{"compound": "Al2AsSb", "space_group": "P3m1", "method": "GGA-PBEsol", "E_f [eV/atom]": -0.23}
{"compound": "zincblende GaBi", "method": "GGA-PBE", "E_f [eV/atom]": -0.01}
{"compound": "SrVBi2", "space_group": "I4/mmm", "method": "GGA-PBEsol", "E_f [eV/atom]": -0.23}
{"compound": "Na6CdCl8", "space_group": "Fm-3m", "method": "GGA-PBEsol", "remark": "doubtful: it includes the strain energy of another functional's geometry", "E_f [eV/atom]": -1.70}
{"compound": "W2Se3Te", "space_group": "P-3m1", "system": "P-3m1 configuration, 5% heteroatomic pairs", "method": "PET-OMat-S+D3(BJ) (machine-learned potential)", "E_f [eV/atom]": -0.41}
{"compound": "LaTaP2Cl2", "space_group": "R-3m", "method": "RPBE", "E_f [eV/atom]": -0.62}
{"compound": "L12 Pt3Ga", "space_group": "Pm-3m", "method": "GGA-PBE", "E_f [eV/atom]": -0.44, "observed": "formation enthalpy = -165 kJ/mol (powder, direct synthesis calorimetry at 1373 K)"}
{"compound": "HfZrO4", "space_group": "Pmn21", "method": "r²SCAN", "E_f [eV/atom]": -3.82}
{"compound": "ScAlB2N4", "space_group": "R3m", "method": "PET-OMAD-S (machine-learned potential)", "E_f [eV/atom]": -0.97}
{"compound": "BiSbS3", "space_group": "Cm", "method": "PET-OMat-S+D3(BJ) (machine-learned potential)", "E_f [eV/atom]": -0.41}
{"compound": "Mg5S4Se", "space_group": "I-4m2", "method": "PET-OMat-S (machine-learned potential)", "E_f [eV/atom]": -1.38}
{"compound": "LiCaIn2", "space_group": "F-43m", "method": "LDA", "remark": "doubtful: it includes the strain energy of another functional's geometry", "E_f [eV/atom]": -0.36}
{"compound": "Gd3Co3Ga", "space_group": "Cmcm", "method": "PBE+U", "E_f [eV/atom]": -0.28}
{"compound": "TiWCO", "space_group": "R3m", "method": "GGA-PBEsol", "E_f [eV/atom]": -1.16}
{"compound": "Pb2TiSnO6", "space_group": "P4/mmm", "method": "revTPSS", "remark": "doubtful: it includes the strain energy of another functional's geometry", "E_f [eV/atom]": -1.92}
{"compound": "V2Ir3Cu3", "space_group": "P-4m2", "method": "PW91", "remark": "doubtful: it includes the strain energy of another functional's geometry", "E_f [eV/atom]": -0.12}
{"compound": "InPbO2", "space_group": "P4/mmm", "method": "GGA-PBEsol", "E_f [eV/atom]": -0.87}
{"compound": "GaBNP", "space_group": "P-6m2", "method": "LDA", "E_f [eV/atom]": -0.08}
{"compound": "CuPt-ordered InAlP2", "method": "GGA-PBE", "E_f [eV/atom]": -0.40}
{"compound": "CrS2", "space_group": "I-42d", "method": "SevenNet-l3i5 (machine-learned potential)", "remark": "doubtful: it includes the strain energy of another functional's geometry", "E_f [eV/atom]": -0.36}
{"compound": "HfSi3C4", "space_group": "P3m1", "method": "LDA", "remark": "doubtful: it includes the strain energy of another functional's geometry", "E_f [eV/atom]": -0.12}
{"compound": "RbLiTa2O6", "space_group": "Pmm2", "method": "SevenNet-0 (machine-learned potential)", "E_f [eV/atom]": -2.64}
{"compound": "TaVMo", "space_group": "P3m1", "method": "r2SCAN+rVV10", "E_f [eV/atom]": -0.06}
{"compound": "Zn3S2Se", "space_group": "P3m1", "method": "MACE-MPA-0 (machine-learned potential)", "E_f [eV/atom]": -0.77}
{"compound": "CsLiNb2O6", "space_group": "R3m", "method": "MACE-MPA-0 (machine-learned potential)", "E_f [eV/atom]": -2.45}
{"compound": "CuBiF4", "space_group": "R-3m", "method": "SevenNet-0 (machine-learned potential)", "E_f [eV/atom]": -1.79}
{"compound": "Na6Se5O", "space_group": "P3", "method": "GGA-PBEsol", "E_f [eV/atom]": -0.84}
{"compound": "Pb2FeBiO6", "space_group": "Fm-3m", "method": "GGA-PBEsol", "remark": "not the ground state", "E_f [eV/atom]": -1.10}
{"compound": "Zn6S3Se2Te", "space_group": "P4/mmm", "method": "GGA-PBEsol", "remark": "doubtful: it includes the strain energy of another functional's geometry", "E_f [eV/atom]": -0.37}
{"compound": "V3InGa2", "space_group": "Pbcm", "method": "GGA-PBE", "E_f [eV/atom]": 0.04}
{"compound": "InB3N4", "space_group": "Imm2", "method": "PBE+D3(BJ)", "E_f [eV/atom]": -0.07}
{"compound": "CuTlSSe", "space_group": "Pmm2", "method": "GGA-PBEsol", "E_f [eV/atom]": -0.22}